DFT results

At the DFT-r2SCAN level, the (111) surface of NbReSi (space group Pnma) shows a vacuum work function of 4.39 eV. According to DFT-r2SCAN, Bi3InO6(10-10) (space group R-3, no. 148) (remark: perhaps lowered by a distortion) has a surface energy σ of 0.41 J/m^2. At the DFT-r2SCAN level, AlB2-type MgB2 shows a contribution of {0001} to the surface area of the equilibrium crystal shape (ECS) of 0.0 %. At the an estimate of Ce³⁺'s light (r2SCAN+U ΔSCF and a learned potential's force constants) level, YAlO3 perovskite shows an estimated Ce³⁺ Stokes shift of 0.18 eV and an estimated bandwidth of each component of the Ce³⁺ emission doublet at room temperature of 175 meV. According to DFT-r2SCAN, Y2Mo4O15 (space group P21/c, no. 14) has a ρ of 3.98 g/cm3, a formation energy with respect to competing phases of -3 meV per atom and a cohesive energy per atom of 6.10 eV per atom. At the DFT-r2SCAN level, RbCuPdSe5 (space group P21/m, no. 11) shows a clamped-ion permittivity ε_∞ computed with the r2SCAN functional of 8.28. According to DFT-PBEsol, Rh2WO6 (space group P42/mnm, no. 136) has a ρ of 8.43 g/cm3, a formation energy with respect to competing phases of 29 meV per atom and a Fermi-level density of states of 0.14 per eV per atom. At the DFT-r2SCAN level, CaLaCoNbO6 (space group Pc, no. 7) shows a shear modulus G of 65 GPa and a Young's modulus of 171 GPa. According to DFT-r2SCAN, As in dilute solid solution in Hf2AlN MAX phase has a N-site substitutional solution enthalpy of As of 1.03 eV, a solution energy of As on the N site at saturation of 2.99 eV and a change in supercell volume on replacing one nitrogen atom with arsenic of 17.1 Å³. At the DFT-HSE06 level, LaWN3 (space group R3c, no. 161) shows a high-frequency dielectric constant of 10.15, a min ω_opt(Γ) of 89 1/cm and a highest Γ-point phonon frequency including LO–TO splitting of 1014 1/cm. At the DFT-r2SCAN level, klockmannite CuSe shows a calculated energy band gap of 0.00 eV. At the DFT-r2SCAN level, Sc3Si5(11-20) (space group P-62m, no. 189) shows a surface energy σ of 1.21 J/m^2. According to DFT-r2SCAN, Be2Ge2AsP3 (space group C2) has a shear modulus G of 68 GPa and a Young's modulus of 161 GPa. At the r2SCANh level, Pb8Zr7WO24 (space group Pm-3m, no. 221) shows a ρ of 8.41 g/cm3 and a formation energy with respect to competing phases of 140 meV per atom. At the DFT-r2SCAN level, HfTaC (space group P3m1, no. 156) shows a ρ of 13.79 g/cm3, a formation energy with respect to competing phases of 78 meV per atom, a cohesive energy per atom of 7.99 eV per atom and a Fermi-level density of states of 0.77 per eV per atom. According to DFT-r2SCAN, CaCu9Sn4 (space group I4/mcm, no. 140) has a ρ of 7.95 g/cm3, a formation energy with respect to competing phases of 0 meV per atom, a cohesive energy per atom of 3.69 eV per atom and a Fermi-level density of states of 0.19 per eV per atom. Measurements on SnSb2Te4 (R-3m) find a bulk modulus of 31.6 GPa (300 K, high-pressure powder XRD). According to r2SCAN+rVV10, SnSb2Te4 (space group R-3m, no. 166) has a K_0 of 33 GPa. At the RPBE level, AuBe5-type ZrCu5(1 1 1) shows a ΔE_O (RPBE) of -1.03 eV, a RPBE adsorption energy of OOH of 2.60 eV and a RPBE adsorption energy difference ΔE_O − ΔE_OOH of -3.63 eV. According to r2SCAN+rVV10, CuIn31Sn16Se16 (space group P2, no. 3) has a formation energy of -0.27 eV per atom. In the lab, LaAg2Si2 (I4/mmm) shows a volume of 19.63 Å³/atom (diffraction). At the DFT-r2SCAN level, LaAg2Si2 (space group I4/mmm, no. 139) shows a volume per atom of 19.8 Å³/atom. According to DFT-r2SCAN, TiMoS3 (space group P21/m, no. 11) has a formation energy of -1.23 eV per atom. At the r2SCANh level, ordered Mg0.5Cd0.25Zn0.25S (space group I-42m, no. 121) shows a calculated minimum direct energy gap of 3.53 eV, a calculated band gap with SOC of 3.51 eV, a ρ of 3.28 g/cm3 and a formation energy with respect to competing phases of 22 meV per atom. At the DFT-r2SCAN level, SrMg4Ag(0 6 1) (space group Cmcm, no. 63) shows a surface energy σ of 0.70 J/m^2. At the r2SCAN+rVV10 level, Tl2BeGeTe4 (space group I-42m, no. 121) shows a K_0 of 30 GPa. At the r2SCAN+rVV10 level, CsK2 (space group P63/mmc, no. 194) shows an average formation energy E_f for a vacancy set of 0.41 eV. At the DFT-HSE06 level, MoSe (space group P63/m, no. 176) shows a calculated energy band gap of 0.00 eV. According to DFT-r2SCAN, Lu3Hg5Tl (space group P63/mcm, no. 193) has a ρ of 13.65 g/cm3, a formation energy with respect to competing phases of 27 meV per atom, a cohesive energy per atom of 2.27 eV per atom and a Fermi-level density of states of 0.46 per eV per atom. At the r2SCAN+rVV10 level, ullmannite-type PdSbS (space group P213, no. 198) shows a net magnetization of 0.00 μB per atom. At the r2SCAN0 level, ordered Ca3Mg0.875Cd0.125O4 (space group Fmmm, no. 69) shows a volume per atom of 12.7 Å³/atom. At the r2SCAN+rVV10 level, a neutral Hg vacancy in HgCd3Te4 (space group P-43m) (Hg-rich) shows a formation energy of 1.85 eV. According to DFT-r2SCAN, Cu6ScO8(1 1 1) (space group Fm-3m, no. 225) has a surface energy σ of 0.87 J/m^2. At the r2SCANh level, CdZn15Si8O32 (space group P1) shows a calculated energy band gap of 4.24 eV.